Calculated properties

compound; symmetry; case; functional; remark; result; experiment
tetragonal Al3Mo2Cu; No. 123; +1% (001) biaxial strain; PBEsol; -; mean atomic volume 14.8 A^3/atom; -
Hf3VO8; P-4m2; -; HSE06; -; calculated electronic band gap 1.39 eV; -
Au2Ga; P63/mmc; -; PBEsol; -; density of states within about 0.2 eV of the Fermi energy 0.308 states/eV per atom; -
RuCo3GeSi3; R3; -; PBEsol; -; "unit cell dimension a 6.352 Å; cell length c 7.931 Å; theoretical density 7.814 g cm⁻³; nearest-neighbor distance averaged over all atoms 2.329 Å; shortest Co–neighbor distance in the first coordination shell 2.317 Å; distance from Co to its farthest first-shell neighbor 2.829 Å"; -
Nb3W6Mo2; C2/m; -; PBEsol; -; bulk modulus B0 277 GPa; -
tetragonal K2SrCdSb2; No. 115; -; AK13; -; effective mass of electrons 0.35 m0; -
orthorhombic Sr2Cu3O5; No. 71; -1.5% (001) biaxial strain; r²SCAN; -; "distance from O to its farthest first-shell neighbor 2.157 Å; out-of-plane strain normal to (001) 1.371 %"; -
hexagonal HfN (hafnium nitride); No. 194; -; HSE06; -; density of states within about 0.2 eV of the Fermi energy 0.203 states/eV per atom; -
CoAg3Cu4; Pmm2; -; r²SCAN; -; magnetic moment per atom 0.23 μB per atom; -
tetragonal TaMoRu3Co3; No. 115; -; r²SCAN; -; formation energy from the elements -0.02 eV/atom; -
tetragonal BaPbAg2Te2F2; No. 99; -; r²SCAN; -; effective mass of electrons 0.87 m0; -
rhombohedral TiNi4; No. 166; -; PET-OMat-S (machine-learned potential); -; "single-crystal elastic constant C44 46.12 GPa; ν (Hill average) 0.362; longitudinal wave velocity of the polycrystalline aggregate 5.425 km s⁻¹; vt (polycrystal) 2.526 km s⁻¹; elastic-constant Debye temperature TD 372.1 K"; -
PbCd3S4; Cc; -; PET-OMAD-S+D3(BJ) (machine-learned potential); -; "vt (polycrystal) 1.585 km s⁻¹; elastic-constant Debye temperature TD 182.7 K"; -
Al4CO4; Cmc21; -; TPSS; -; effective mass of electrons 0.38 m0; -
trigonal FeCo4Pd; No. 156; -; r²SCAN; -; magnetic moment per atom 1.74 μB per atom; -
orthorhombic Zr3GeN; No. 63; -; PET-OMAD-S (machine-learned potential); -; bulk modulus B0 145 GPa; -
orthorhombic PtZn; No. 59; -; vdW-DF-cx; -; mean atomic volume 14.3 A^3/atom; PtZn (P4/mmm): volume 14.40 Å³/atom (diffraction)
CaSeO3; P21/c; +1.5% biaxial strain in the (010) plane; HSE06; -; calculated min. direct gap 6.015 eV; -
orthorhombic TiMo2TaSi4; No. 25; -2.4% (100) biaxial strain; PBEsol; -; mean atomic volume 14.3 A^3/atom; -
orthorhombic Nb2SbO7F; No. 65; -; SevenNet-l3i5 (machine-learned potential); -; mean atomic volume 12.5 A^3/atom; -
WIr5Pd2; Fmmm; on the lattice of WPt5Pd2; r²SCAN; -; density of states within about 0.2 eV of the Fermi energy 0.894 states/eV per atom; -
monoclinic B2Al10AsP7Sb4; No. 8; -; SevenNet-0 (machine-learned potential); -; mean atomic volume 22.5 A^3/atom; -
Ta12Os3Ir; I4/mmm; -; MACE-MPA-0 (machine-learned potential); -; lowest q = 0 optical phonon frequency ν_opt (minus sign if imaginary) 72.28 cm^-1; -
rhombohedral Cr3Mo3Sn2; No. 148; at the lattice parameters of V3Mo3Sn2; HSE06; -; calculated electronic band gap 0.00 eV; -
HfPt2Se5Te; P3m1; -; r2SCAN+rVV10; doubtful: the average over energy may be far from the value at the Fermi level itself, and can even change the other way; density of states within about 0.2 eV of the Fermi energy 0.104 states/eV per atom; -
tetragonal Ti4O5; No. 87; +3% uniaxial deformation along [001]; PET-OMAD-S (machine-learned potential); -; mean atomic volume 10.0 A^3/atom; -
orthorhombic CSe2 (carbon diselenide); No. 64; -; rev-vdW-DF2; -; "energy at which optical absorption first reaches 10 per micrometre 2.177 eV; reflectance (589 nm) 34.80 %; refractive index at 589 nm 3.864; optical extinction coefficient at a wavelength of 589 nm 0.216; refractive index at 193 nm 1.497; optical extinction coefficient at a wavelength of 193 nm 0.326"; -
monoclinic BaSrO4; No. 12; P = 12 GPa; PBEsol; -; mean atomic volume 13.4 A^3/atom; -
AgBiSe2; R3m; -; HSE06; -; calculated min. direct gap 2.128 eV; -
rhombohedral In5Ga3As5Sb3; No. 160; +1.2% (0001) biaxial strain; CHGNet 0.3.0+D3(BJ) (machine-learned potential); doubtful: it relaxed to a cell whose proportions differ from the given one's by over 8%; "E_strain 0.481 meV/atom; mean in-plane normal stress in the tension-positive convention 0.253 GPa"; -
Sc2CF2; P-3m1; -; r²SCAN; -; effective mass of electrons 0.63 m0; -
HfPt7; I4/mmm; -; MACE-MPA-0 (machine-learned potential); -; "single-crystal elastic constant C44 86.71 GPa; ν (Hill average) 0.354; longitudinal wave velocity of the polycrystalline aggregate 4.103 km s⁻¹; vt (polycrystal) 1.948 km s⁻¹; elastic-constant Debye temperature TD 258.9 K"; -